ordered Si0.5Ge0.5 in Pmma, under biaxial strain of +2.4% in the (100) plane by GFN1-xTB (tight binding) => cell volume per atom 24 Å³/atom
FeO6Sr2V in P4/mmm by PET-OMat-S (machine-learned potential) => cell volume per atom 12 Å³/atom
As8In3V3 in Pm by DFT (PBEsol) => cell volume per atom 24 Å³/atom
NbS4Ti in P-6m2 by r2SCAN+D3(BJ) => cell volume per atom 19 Å³/atom
C40 Si2V in P6222 by revTPSS => cell volume per atom 12 Å³/atom; vs lab value: volume = 12.82 Å³/atom (diffraction)
As3Ga2In4Sb3 in Amm2 by PET-MAD-S 1.6 (machine-learned potential) => cell volume per atom 25 Å³/atom
Al2GaP3 in Imm2 by DFT (PBE) => cell volume per atom 21 Å³/atom
C2N4OY2 in C2/c, under biaxial strain of -0.5% in the (001) plane by MACE-MPA-0 (machine-learned potential) => cell volume per atom 13 Å³/atom
ordered Ga0.5Al0.5P0.25As0.75 in P-4m2, under biaxial strain of +1% in the (001) plane by r2SCAN meta-GGA => cell volume per atom 22 Å³/atom
NbSe2Te2W in P3m1 by PBE+D3(BJ) => cell volume per atom 22 Å³/atom
Ge2S5Sc2 in P-3m1 by DFT-LDA => cell volume per atom 19 Å³/atom
Ga2InN3 in Immm by DFT (PBEsol) => cell volume per atom 11 Å³/atom
NbSe8Sn3 in P-6m2, -1.2% strain applied along the [11-20] axis by PBE+D3(BJ) => cell volume per atom 23 Å³/atom
cubic Laves phase Cr2Nb, under biaxial strain of +3% in the (001) plane by DFT (PBE) => cell volume per atom 14 Å³/atom; vs lab value: unstrained Cr2Nb (Fd-3m): volume = 14.13 Å³/atom (diffraction)
LiNO3 in R-3c by PET-MAD-S 1.6 (machine-learned potential) => cell volume per atom 9 Å³/atom
Ga-II in I-43d, +0.8% strain applied along the [111] axis by PET-OMat-S (machine-learned potential) => cell volume per atom 19 Å³/atom; vs lab value: unstrained Ga (Cmcm): volume = 18.63 Å³/atom (220 K, diffraction)
ordered Ga0.75Al0.25As in P3m1, +3.6% strain applied along the [0001] axis by GFN1-xTB (tight binding) => cell volume per atom 24 Å³/atom
ordered W0.8Mo0.2 in C2/m by DFT (PBE) => cell volume per atom 16 Å³/atom
ordered Ga0.5In0.5P0.5Sb0.5 in Pmm2 by PET-OMAD-S (machine-learned potential) => cell volume per atom 27 Å³/atom
N2ScY in P3m1, +1% strain applied along the [0001] axis by PET-MAD-S 1.6 (machine-learned potential) => cell volume per atom 13 Å³/atom
Cu3Ti-type Cu3Sn, under biaxial strain of -0.75% in the (001) plane by PET-OMAD-S (machine-learned potential) => cell volume per atom 14 Å³/atom; vs lab value: unstrained Cu3Sn (Pmmn): volume = 14.05 Å³/atom (diffraction)
Hf2SiN4 in Cc by PET-OMat-S (machine-learned potential) => cell volume per atom 12 Å³/atom
Ba2SrTi3O9 in P3m1, -1% uniaxial strain along [1-100] by DFT (PBE) => cell volume per atom 13 Å³/atom
orthorhombic PdSi, under 1.5 GPa by DFT (PBEsol) => cell volume per atom 14 Å³/atom; vs lab value: PdSi (Pnma) at ambient pressure: volume = 14.65 Å³/atom (diffraction)
BiClO2Sr in Cmcm by PET-MAD-S 1.6 (machine-learned potential) => cell volume per atom 20 Å³/atom
In3AlN2Sb2 in Pmm2, -0.8% uniaxial strain along [010] by PET-MAD-S 1.6 (machine-learned potential) => cell volume per atom 22 Å³/atom
ordered WS0.25Se1.75 in Cm by DFT-LDA => cell volume per atom 19 Å³/atom
ordered Zn0.5Cd0.5SnO3 in R3 by MACE-MPA-0 (machine-learned potential) => cell volume per atom 13 Å³/atom
MgTe in Fm-3m by DFT (PBEsol) => cell volume per atom 26 Å³/atom; vs lab value: MgTe (P63mc): volume = 33.00 Å³/atom (diffraction)
SbB3N4 in Amm2 by rVV10 => cell volume per atom 14 Å³/atom
Nb4FeS8 in F-43m by PET-OMat-S (machine-learned potential) => cell volume per atom 20 Å³/atom
LuNiP in F-43m by DFT (PBEsol) => cell volume per atom 16 Å³/atom